Computed values

According to r2SCAN+rVV10, Ca5Sn2As6 (Pbam) has a shear modulus of 21 GPa and a Young's modulus of 54 GPa.
At the HSE06 level, La$_3$Sc$_2$Si$_3$O$_9$N$_3$ (R$\bar{3}$c, no. 167) shows a volume of 13 Å³/atom.
According to r2SCAN+rVV10, chalcostibite CuSbS2 (Pnma) has a net magnetic moment of 0.0 μB/atom.
According to r²SCAN, NaCu$_2$Ta$_4$O$_{12}$ (Pmmn, no. 59) has a largest atomic moment of 0.52 μB, a magnetisation of 0.05 T, a size of the spin polarisation at Fermi level of 100 % and a lead of parallel spins over the best other order of 5 meV per magnetic atom.
According to r²SCAN, the (121) surface of Be3Al4O9 (P-1) has a surface energy of 1.5 J/m2.
According to r²SCAN, interstitial H in Ni2Pd3Pt5 (P4/mmm) has a binding energy of one added H atom of 0.04 eV, a volume that one added H atom takes up of 2.4 Å³, a change of the cell's net moment with one H atom added of -1 μB and a net moment lost on adding one H atom of 1.00 μB.
At the r²SCAN level, ordered OsSn$_{0.5}$Si$_{1.5}$ (C222$_1$, no. 20) shows a theoretical band gap of 0.7 eV.
According to HSE06, GaVI$_2$Br (Cmcm, no. 63) has a theoretical band gap of 2.4 eV.
According to r2SCAN+rVV10, Ba$_2$CaCu$_2$Si$_2$ (R$\bar{3}$m, no. 166) (remark: the magnetic order is undecided) has a net magnetic moment of 0.1 μB/atom.
According to r²SCAN, scandium orthoaluminate (ScAlO$_3$) (C2/m, no. 12) has a volume of 11 Å³/atom. As measured, ScAlO3 (Pnma) has a volume of 9.30 Å³/atom (283 K, diffraction).
According to HSE06, Na$_3$AgO$_2$ (Ibam, no. 72) has a formation energy of -1.0 eV/atom.
At the r²SCAN level, NaMn3Si3 (P63/m) shows a formation energy of 0.1 eV/atom.
At the r²SCAN level, Hf3Ta2C5 (R-3m) shows a formation energy of -1.0 eV/atom.
At the r²SCAN level, SrRh$_3$O$_6$ (P2$_1$/m, no. 11) shows a density of 5.87 g/cm³, an energy above competing phases of 39 meV/atom, a cohesive energy of 4.90 eV/atom and a states at Fermi level of 0.21 per eV per atom.
At the r²SCAN level, Nb$_4$CoGa (P4/mcc, no. 124) (temperature: 300) (remark: without scattering by electrons; metallic, and in good metals electrons carry most of the heat; the lattice part leaves out scattering by electrons, so may be too high) shows a lattice thermal conductivity in its best direction at 300 K by the Boltzmann equation in r2SCAN of 20.44 W/(m K), a mean lattice thermal conductivity with one isotope of each element at 300 K by the Boltzmann equation in r2SCAN of 16.07 W/(m K), a lattice thermal conductivity along a at 300 K by the Boltzmann equation in r2SCAN of 13.78 W/(m K), a lattice thermal conductivity along b at 300 K by the Boltzmann equation in r2SCAN of 13.78 W/(m K) and a lattice thermal conductivity along c at 300 K by the Boltzmann equation in r2SCAN of 20.44 W/(m K).
At the r²SCAN level, Y$_3$RhSb$_3$ (P3m1, no. 156) shows a bulk modulus of 75 GPa.
At the r2SCAN+rVV10 level, the (001) surface of LaPa3C4 (P4/mmm) shows a surface energy of 0.8 J/m2.
At the r²SCAN level, the ordered Hf$_{0.5}$Zr$_{0.5}$O$_2$ (100) surface (P$\bar{4}$m2, no. 115) shows a surface energy of 1.5 J/m2.
According to r2SCAN+rVV10, Na17CaMg18IrBi17 (P4mm, no. 99) has a shear modulus of 16 GPa and a Young's modulus of 40 GPa.
At the r²SCAN level, Ti4Ru3 (R-3) shows a mean energy of a set of vacancies of 1.49 eV.
According to r2SCAN+D4, AgCuSb$_2$Se$_4$ (P2$_1$/m, no. 11) has a volume of 25 Å³/atom.
According to band alignment (HSE06, as a correction to r2SCAN), the Bi$_6$CdO$_4$(PO$_4$)$_4$ (001) surface (P$\bar{1}$, no. 2) (against: InP) (remark: about 1.3 eV less on a face of like energy) has a barrier for electrons from InP by HSE06 of 2.53 eV.
According to r²SCAN, the (10-14) surface of Zr5Si2C2N6 (R-3m) has a work function of 3.3 eV.
At the r²SCAN level, KSr$_3$Ge$_2$Ta$_2$O$_{12}$ (Pn$\bar{3}$m, no. 224) (remark: the magnetic order is undecided) shows a net magnetic moment of 0.1 μB/atom.